Simulation summary

YBi3O4Se2 (Amm2); hybrid DFT (HSE06); V/N 18.2 Å3/atom
scheelite-type scandium vanadate (I4_1/a, no. 88), (001) plane strained biaxially by +0.75%; DFT (PBEsol); V/N 10.4 Å3/atom [experiment: unstrained ScVO4 (I41/amd): volume 11.79 Å³/atom (296 K, diffraction)]
Ga3Al2P2Sb3 (R3m); DFT (PBEsol); V/N 25.1 Å3/atom
NbOIBr2 (C2, no. 5); optB88-vdW; V/N 26.9 Å3/atom
BiInSe2Te (Cm, no. 8); HSE06+D3(BJ); V/N 27.4 Å3/atom
FeCo2MnN (P4/mmm, no. 123); DFT (LDA); V/N 9.7 Å3/atom
AlTa2C MAX phase; rMS-RPBEl; V/N 14.3 Å3/atom
Pd2VLi (P4/mmm, no. 123); DFT (PBEsol); V/N 13.4 Å3/atom
RuNiSi2 (P4mm); DFT (r2SCAN); V/N 12.2 Å3/atom
CuAgBaAs2 (I-4m2, no. 119); hybrid DFT (HSE06); V/N 22.0 Å3/atom
Nb6CN2 (P312); DFT (PBEsol); V/N 13.3 Å3/atom
D022 Pd3Ta, (001) plane strained biaxially by +1.5%; DFT (r2SCAN); V/N 15.4 Å3/atom [experiment: unstrained Pd3Ta (I4/mmm): volume 15.01 Å³/atom (diffraction)]
Cd2KCsAs2 (C2/m, no. 12); HISS; V/N 32.5 Å3/atom
Ga3Zr5HfN3 (Cm, no. 8); HSEsol; V/N 15.6 Å3/atom
InSbF6 (C2/m, no. 12); DFT (r2SCAN); V/N 17.9 Å3/atom
Cu4Si (I4/m, no. 87); r²SCAN+SOC; V/N 11.6 Å3/atom
AgPt4Cd3 (I4/mmm, no. 139); HSE12; V/N 16.8 Å3/atom
Ag2CaSi2 (I4/mmm, no. 139); rSCAN; V/N 19.0 Å3/atom
Au2Pd2In (C2/m); hybrid DFT (HSE06); V/N 17.0 Å3/atom
Ta2HfB6 (P6/mmm); SCAN; V/N 9.2 Å3/atom
Al2Se2Te (I4_1md, no. 109), -1.5% uniaxial deformation along [100]; DFT (r2SCAN); V/N 28.7 Å3/atom
SnInPd3Se2 (R-3m, no. 166); SG4; V/N 19.1 Å3/atom
Mo2Sn3Si (Fmm2); DFT (PBEsol); V/N 19.0 Å3/atom
Al5GaP5As (Cm, no. 8), (001) plane strained biaxially by +2%; SCAN+rVV10; V/N 21.3 Å3/atom